First-principles data

formula; space group; case; method; remark; result; experiment
SrHfTe6; Amm2, orthorhombic; ultrathin sheet, layer number N = 1; PBE+D3(BJ); -; density of states within about 0.2 eV of the Fermi level 0.345 states/eV per atom; -
ordered GaP0.6As0.4; R3m, rhombohedral; -; r2SCAN+D4; -; computed smallest direct gap 1.338 eV; GaP0.6As0.4 (alloy, F-43m): smallest direct gap = 2.16 eV (polycrystal, 1e+17 carriers per cm³, 300 K, electroreflectance)
rock-salt PbTe; Fm-3m; (110) surface, 9.1 Å film; PBE; -; electron affinity 3.6 eV; PbTe (cubic, Fm-3m): electron affinity = 4.6 eV (298 K)
MnP-type NiSi; Pnma; (001) surface, 8.5 Å film; r2SCAN; -; density of states within about 0.2 eV of the Fermi level 0.488 states/eV per atom; -
Ti4Pt4Ge3Si; Amm2, orthorhombic; neutral vacant Ti site (VTi) (site 2 of 3), 24-site supercell, all Δμ = 0 relative to the elemental phases; PBE; doubtful: it includes the strain energy of another functional's geometry; formation energy 3.8 eV; -
(11-20) ordered SnS0.2Se0.8 surface; R-3m, rhombohedral; t_film = 8.4 Å; LDA; -; electron affinity 4.0 eV; -
BaAg2Ga; R-3m, rhombohedral; -; PBEsol; -; "density of states within about 0.2 eV of the Fermi level 0.555 states/eV per atom; mean Fermi velocity 5.630 10⁵ m/s"; -
Ga2Al4AsP2Sb3; Pm, monoclinic; -; HSE06; -; computed band gap 1.1 eV; -
(0 0 1) MnP-type CrP surface; -; t_film = 5.9 Å; PBEsol; doubtful; work function 4.9 eV; -
iron pyrite (FeS2); -; (0 0 1) surface plane, t_film = 10.6 Å; LDA; doubtful; surface energy 1.6 J/m²; -
(0 0 1) simple cubic Ge surface; Pm-3m, cubic; t_film = 13.5 Å; RPBE; doubtful: it includes the strain energy of another functional's geometry; surface energy 0.4 J/m²; Ge (Fd-3m): surface energy = 1.06 J/m² ({111} implied)
HfTa2Nb3N6; Pm, monoclinic; Pb on the Nb site (PbNb) (site 1 of 3), 1 in every 6 substituted; r2SCAN; -; "lattice constant a 3.043 Å; lattice constant b 5.620 Å; lattice constant c 8.012 Å; mean distance from the doped site to its 6 nearest neighbours 2.452 Å; change in volume per atom 4.006 %"; -
CaCdF4; P4/mmm; -; WC; -; computed band gap 4.0 eV; -
GeSSe; -; I on the S site (IS) in a sheet, 1 in every 12 substituted; optB86b-vdW; doubtful: it includes the strain energy of another functional's geometry; substitution energy -0.6 eV; -
RbCdBr3; Pm-3m, cubic; -; MACE-MPA-0 (machine-learned potential); -; highest zone-centre vibration of the computed cell 176.6 cm⁻¹; -
tetragonal ZrO2; -; -; rigid-ion Morse (force field); doubtful; volume 11 Å³ per atom; volume = 11.13 Å³/atom (diffraction)